First-principles data

We ran PBEsol on B2 YZn (Pm-3m) and found that its bulk modulus is 66 GPa. In the lab, YZn (Pm-3m) shows a bulk modulus of 64.2 GPa (single crystal, from single-crystal elastic constants).